First-principles data

Ga₃Y₂LaN₆ (No. 5) / vdW-DF (remark: doubtful) / direction-averaged hole mass m_h (harmonic mean): 1.681 m_e
ordered ZnSnP₁.₅As₀.₅ (No. 5), Si on the P site (site 2 of 2), 8.33% Si doping / DFT (r2SCAN) / unit-cell parameter a: 12.85 angstrom / unit cell dimension b: 5.688 angstrom / unit-cell parameter c: 5.698 angstrom / average of the 4 shortest interatomic distances from the doping site: 2.483 angstrom / relative change in mean atomic volume: 0.342 %
Al₉CoMoNb (No. 149), neutral Al vacancy (site 3 of 4), 36-atom supercell / DFT-PBEsol / average displacement of first-nearest-neighbor atoms away from the defect site: -0.031 angstrom / maximum host-atom displacement: 0.270 angstrom
Ti2In2N (R-3m) / DFT (LDA) (remark: doubtful: it includes the strain energy of another functional's geometry) / ΔH_f: -1.14 eV/atom
Na5BrI4 (I4/mmm), (110) surface, 12.7 Å film / optPBE-vdW / valence band maximum below the vacuum level: 6.19 eV
Yb8AlPt7Bi8 (P-4m2), far pair / MACE-MPA-0 (machine-learned potential) / energy of the pair relative to the two isolated defects: 0.042 eV
wurtzite-stannite copper zinc silicon selenide, Ag on the Si site, 1 of 4 replaced / r2SCAN+rVV10+SOC (remark: doubtful: it includes the strain energy of another functional's geometry) / energy of substitution: 2.13 eV
Sc2S2BrI (Pmm2), sheet, 2 layers / rVV10 (remark: doubtful) / valence band maximum below the vacuum level: 6.15 eV
Pt3Cu8 (C2/m), Co substituting for Pt (next to 11 Cu and 1 Pt), 1 in 9 / DFT (r2SCAN) / DOS within ~0.4 eV of E_F: 0.340 states/eV per atom / near-E_F spin polarization: -6.54 % / total spin moment per cell: 1.937 μ_B / highest spin moment of any atom: 1.954 μ_B
Cs₂TeI₄ (No. 139), (101) surface, d_slab = 12.9 Å / DFT-PBEsol / surface energy per unit area: 0.06 J m-2
Ni₄Co (No. 87), (001) surface, d_slab = 5.2 Å / DFT (r2SCAN) / net magnetic moment μ: 1.01 μB/atom
TaMo5 (P-3m1) / DFT (LDA) / DOS within ~0.2 eV of E_F: 0.543 states/eV per atom
Ga₆La (No. 125), (101) surface, d_slab = 9.4 Å / DFT-PBEsol / surface energy per unit area: 0.98 J m-2
V₅S₈ (pentavanadium octasulfide) (No. 12), Mg on the vanadium site (site 1 of 3), 1 of 10 replaced / DFT-PBEsol / DOS within ~0.4 eV of E_F: 0.658 states/eV per atom / near-E_F spin polarization: 8.43 % / total spin moment per cell: 0.215 μ_B / highest spin moment of any atom: 1.395 μ_B
Ga₃NiSr (No. 107), neutral Ga vacancy (5-fold site), 25-atom supercell / WC / DOS within ~0.4 eV of E_F: 0.532 states/eV per atom
ordered Sn₀.₁₈₇₅Ge₀.₇₅Si₀.₀₆₂₅ (No. 156), neutral Sn vacancy (site 3 of 3), 48-atom simulation cell, with respect to the elemental phases / vdW-DF-cx (remark: doubtful: it includes the strain energy of another functional's geometry) / formation enthalpy: 1.19 eV
Sn₅GeSi₅C (No. 8) / DFT (r2SCAN) / mass density: 4.717 g cm⁻³ / mean NN distance: 2.341 angstrom / unit-cell parameter a: 15.18 angstrom / unit cell dimension b: 4.022 angstrom / unit-cell parameter c: 9.833 angstrom / β angle of the conventional unit cell: 106.2 deg
Fe6Ga4Si3Ge5 (Amm2) / DFT-PBEsol / ΔH_f: -0.26 eV/atom
Pd₂Co₃ (No. 156), Fe on the Co site (site 6 of 6), 16.7% Fe doping / optB86b-vdW / DOS within ~0.4 eV of E_F: 0.961 states/eV per atom / near-E_F spin polarization: -54.71 % / total spin moment per cell: 12.57 μ_B / highest spin moment of any atom: 2.805 μ_B
HfSi₂O₆ (No. 15), Sn on the Si site, 25% Sn doping / DD-r2SCANH / theoretical largest gap near E_F: 7.931 eV / theoretical energy gap between occupied and unoccupied states: 7.931 eV
PdTi₂Si₂ (No. 127), neutral antisite Si on the Pd sublattice, 30-atom supercell / HISS / DOS within ~0.4 eV of E_F: 0.398 states/eV per atom
ordered In₀.₂Ga₀.₈As₀.₄Sb₀.₆ (No. 160), Se on the Sb site (site 3 of 3), 1 of 9 replaced / r2SCAN+SOC (remark: doubtful: it includes the strain energy of another functional's geometry) / energy of substitution: 0.11 eV
chalcopyrite silver gallium diselenide / DFT-PBEsol / volume: 24.3 A^3/atom; vs experiment: volume 24.26 Å³/atom (diffraction)
Al4NP3 (Amm2), Pb substituting for Al (next to 4 P), 1 in 24 / DFT (r2SCAN) / theoretical energy gap between occupied and unoccupied states: 0.000 eV